Calculated properties

MgHfB4 [Pmmm], neutral magnesium-on-hafnium antisite defect (MgHf), 24-atom cell | r2SCAN | mean outward displacement of first-shell atoms from the defect site 0.021 Å | maximum host-atom displacement 0.042 Å
Sb2Se3 (antimony(III) selenide) [Pnma] | PBE+D3(BJ) | atomic volume 26.3 Å3/atom [measured: volume = 26.92 Å³/atom (diffraction)]
GeSi2N4 [P2_1/m], (010) surface, 6.0 Å film | PBEsol | IP 6.23 eV
In2Ga2Te3Se, sheet | PET-MAD-S 1.6 (machine-learned potential) | average in-plane Young's modulus Y2D 50.76 N/m | ΔE_mix vs. isostructural 2D InGaSe2 and 2D InGaTe2 -3.329 meV per atom
WSeTe [P-3m1], nanosheet, 1 layer | HSE06@PBE (remark: doubtful) | electron affinity χ 3.51 eV
V3ReS8, nanosheet | rev-vdW-DF2 | electron affinity χ 5.98 eV
Cu3Al [Pmmn] | EAM (force field) | atomic volume 12.4 Å3/atom
NaBiS2 (sodium bismuth disulfide) [Fdd2], (100) surface, 10.2 Å film | MACE-MPA-0 (machine-learned potential) | surface energy 0.47 J/m²
SnBiSbTe4 [C2/m], nanosheet, 2 layers | r²SCAN+rVV10 | IP 4.93 eV
cubic Mo4GaS8, (001) surface, 14.5 Å film | PBEsol | vacuum work function 5.03 eV
HfTa2Si6 [C222], neutral silicon-site vacancy (VSi) (10-fold site), 36-atom cell | PBEsol | mean density of states in a window of roughly ±0.4 eV centred on EF 0.315 states/eV per atom
ordered Ga0.5Al0.5P [P1], indium substitutional on gallium (InGa) (site 1 of 4), 1 in 8 | PBE (remark: doubtful: it includes the strain energy of another functional's geometry) | energy of substitution 0.38 eV
ordered W0.25Mo0.75SeTe [Pm], neutral tellurium-site vacancy (VTe) (site 2 of 4), 24-atom cell, from the pure elements | PET-OMat-S (machine-learned potential) (remark: doubtful: it includes the strain energy of another functional's geometry) | defect formation energy 2.50 eV
ordered In0.8Ga0.2P0.8As0.2 [Cm], (010) surface, 4.1 Å film | PBEsol | IP 5.37 eV
FeSe, sheet | r2SCAN (remark: doubtful) | mean density of states in a window of roughly ±0.4 eV centred on EF 0.682 states/eV per atom
Ga5AlSbP5 [Cm] | PBE+D3(BJ) | electron effective mass m* 0.09 m₀